DFT results

compound	symmetry	functional	remark	result	lab value
monoclinic Li2In2GeS6	Cc	PBE+D3	-	lattice constant a 12.150 Å; lattice constant b 7.006 Å; lattice constant c 12.137 Å; cell angle β 110.63 degrees	a = 12.165, b = 7.084, c = 12.131 Å (single crystal, 296 K, single-crystal diffraction, on the paper's own axes)
Ruddlesden-Popper distrontium titanate	-	RPBE	without LO-TO splitting	top optical phonon 521 cm⁻¹	highest zone-centre phonon = 578 cm⁻¹ (powder, Raman)
rock-salt cobalt monoxide	-	RPBE	-	spin moment of Co 2.40 μB	ordered moment = 3.8 μB (NaCl type, for Co, extrapolated to 0 K)
RbOs2O6	Fd-3m	rev-vdW-DF2	-	spin moment of Os 0.00 μB	-
cubic Tm2CdS4	Fd-3m	rev-vdW-DF2	-	volume 24.4 Å³ per atom	-
half-Heusler ErPdBi	-	r2SCAN+D3	-	bulk modulus 95 GPa	-
hexagonal YInO3 (yttrium indate)	P63cm	r2SCAN+D3	-	lattice constant a 6.271 Å; lattice constant c 12.244 Å	a = 6.273, c = 12.256 Å (powder X-ray diffraction)
AlB2-type MnB2	P6/mmm	optB86b-vdW	-	longitudinal speed of sound 9.10 km/s; transverse speed of sound 5.48 km/s; Debye temperature 907 K	Debye temperature = 632 K (calorimetric, low-temperature specific heat)